* ZrS2, nanosheet, at the lattice parameters of SnS2: HSE06@PBE calculated band gap 2.18 eV
* Zr3VCN3 (P4/mmm, #123): PBEsol (remark: not the ground state) enthalpy of formation -1.44 eV per atom
* Mn3Al2B2 (Cmmm, #65), ferromagnetic (001) planes stacked antiferromagnetically: PBEsol magnetization M 0.00 μ_B/atom
* TiTaCo (Fmmm, #69), biaxially strained by +4.5% in the (010) plane: rMS-RPBEl D(E) averaged from about 0.2 eV below to about 0.2 eV above EF 1.171 states/eV per atom
* PdNi3GeSi3 (R3, #146): SevenNet-0 (machine-learned potential) (remark: without LO-TO splitting) maximum zone-center phonon frequency (no LO-TO splitting) 319 cm⁻¹
* Mn2CoGe (P4/mmm, #123): MACE-MPA-0 (machine-learned potential) enthalpy of formation -0.13 eV per atom
* CsMg4SbBi2 (P4/mmm): PBEsol (remark: doubtful) ⟨ε∞⟩ 10.76, directionally averaged long-wavelength refractive index 3.279
* RbIn2TlSe4 (P-6m2, #187): rSCAN enthalpy of formation -0.82 eV per atom
* Sr2CuF8 (C2/m): PBEsol+U max. atomic spin moment ms 0.631 μ_B
* PbCd4SSe4 (R3m, #160): MACE-MPA-0 (machine-learned potential) (remark: without LO-TO splitting) maximum zone-center phonon frequency (no LO-TO splitting) 208 cm⁻¹
* Na4K2I5Cl (C2/m, #12), [010]–[001] shear strain: +2.4%: PET-OMat-S+D3(BJ) (machine-learned potential) strain energy Es 0.550 meV per atom, shear stress τ 0.218 GPa
* S (Pnnm, #58), under 1.5 GPa pressure: rev-vdW-DF2 atomic volume 22.9 Å³/atom; vs lab value: S (Pnnm) at ambient pressure: volume = 26.05 Å³/atom (diffraction)